Calculated properties

crystal; space group; functional; volume [A^3/atom]; observed
Sr6AsP2At3; C2/m; PET-MAD-S 1.6 (machine-learned potential); 37; -
CsICl₆; R3̄m; SCAN; 32; -
ScAu2Si; Cmcm; PBEsol; 17; -
InGa₄P₃As₂; Imm2; HSE06; 22; -
vanadium(III) nitride (VN); I4₁md; r²SCAN+rVV10; 8; VN (Fm-3m): volume 8.79 Å³/atom (diffraction)
MgCu2SiTe2S2; Pmn21; r²SCAN; 23; -
MnSn; P6/mmm; r²SCAN; 19; -
LaBiPbSnO₆; R3; OFR2; 15; -